First-principles data

(100) tetragonal ordered SrZr₀.₅Ti₀.₅O₃ surface (I4/m, #87), 11.2 Å film; DFT-LDA; ionisation energy: 6.43 eV
(101̄0) 2H-SiC surface (P6₃mc, #186), 5.4 Å film, hydrogen-capped; GGA-PBE; electron affinity χ: 1.63 eV
monoclinic ordered Sc₀.₈In₀.₂N (C2/m, #12), N-site O (next to 1 In and 5 Sc), 1 in 15; MACE-MPA-0+D3(BJ) (machine-learned potential); substitutional energy: -3.02 eV
(010) orthorhombic Ca₂Ge surface, 9.6 Å film; r²SCAN; ionisation energy: 2.95 eV
(110) B1 YSb surface, 13.0 Å film; rev-vdW-DF2; vacuum work function: 4.18 eV
(112̄0) trigonal ordered Mg₀.₅Cd₀.₂₅Zn₀.₂₅O surface (P3m1, #156), 5.0 Å film; GGA-PBEsol; ionisation energy: 5.67 eV
monoclinic ordered In₀.₂Ga₀.₄Al₀.₄N (Cm, #8); GGA-PBEsol; a: 16.76 Å; cell length b: 3.204 Å; cell parameter along the c axis: 4.530 Å
triclinic ordered YTa₀.₅Nb₀.₅O₄ (P1, #1), O-site N (site 3 of 8), 1 in 16; r²SCAN; net spin magnetic moment per cell: 1 μ_B; maximum site-projected spin moment: 0.555 μ_B
trigonal ordered Cd₀.₂₅Zn₀.₇₅S₀.₅Se₀.₅ (P3m1, #156), neutral missing Se atom (next to 3 Cd and 1 Zn), 32-atom cell; PW91; calculated largest Eg near the Fermi energy: 1.604 eV; calculated energy gap between occupied and unoccupied states: 1.604 eV
trigonal ordered AlSe₀.₇₅S₀.₂₅ (P3m1, #156), neutral missing Se atom (site 3 of 3), 32-atom cell; PBE+D3(BJ); mean outward relaxation of the nearest neighbours around the defect: -0.251 Å; maximum host-atom displacement: 0.263 Å
lead telluride PbTe, (001)-oriented slab, about 10 Å thick, with Sn for the outermost Pb; DFT-LDA; electron affinity χ: 4.25 eV
rhombohedral ordered Cd₀.₅Hg₀.₅S₀.₅Se₀.₅ (R3m, #160); revPBE+D3(BJ); E_form: -0.38 eV atom⁻¹
trigonal FeCoPtNi₉ intermetallic (P3m1, #156); PET-OMat-S (machine-learned potential); E_form: -0.04 eV atom⁻¹
monoclinic Cd4 Hg2 S5 Se1 (Cm, #8), S-site Te (site 1 of 5), 1 in 15; HSE03; calculated largest Eg near the Fermi energy: 1.125 eV; calculated energy gap between occupied and unoccupied states: 1.125 eV
Ti8CN3 (Cmmm), O substituting for N (site 2 of 2), 1 in 6; MACE-MPA-0 (machine-learned potential); substitutional energy: -1.63 eV
Ge2SiN4 (P21/m), (010) surface, 4.5 Å film; GGA-PBEsol; electron affinity χ: 5.45 eV
rhombohedral ordered In₁.₅Ga₀.₅O₃ (R3, #146), In-site Pb (site 3 of 3), 1 in 12; DFT-LDA (remark: doubtful); net spin magnetic moment per cell: 0.464 μ_B; maximum site-projected spin moment: 0.099 μ_B
orthorhombic Cs2 F1 N1 (Imm2, #44); PET-MAD-S 1.6 (machine-learned potential); V/N: 26.9 Å³ per atom
(112̄0) trigonal rubidium tin fluoride Rb₂SnF₆ surface (P3̄m1, #164), 9.3 Å film; HSE; electron affinity χ: 2.76 eV
Co2NiCu (C2/m); GGA-PBE; net magnetic moment μ: 0.94 Bohr magnetons per atom
(101̄0) trigonal tantalum niobium carbide TaNb₂C₃ surface (P3̄m1, #164), 8.2 Å film; PET-MAD-S 1.6 (machine-learned potential); γ_surf: 3.50 J/m2
hexagonal Mn3Sn (P63/mmc); revTPSS; N(E) within ~0.4 eV of EF: 0.924 states/eV per atom; spin polarization P close to the Fermi level: -40.01 %; maximum site-projected spin moment: 3.369 μ_B [measured: ordered moment = 2.54 μB (single crystal, for Mn, single-crystal neutron diffraction at 300 K)]
tetragonal ordered Hf₀.₁₂₅Zr₀.₈₇₅N (I4/mmm, #139), Zr-site Sn (site 3 of 3), 14.3% Sn; WC; N(E) within ~0.4 eV of EF: 0.316 states/eV per atom
monoclinic ordered Ge₀.₅Si₀.₅O₂ (P2₁, #4); HSE06@PBE; calculated VBM–CBM gap: 6.46 eV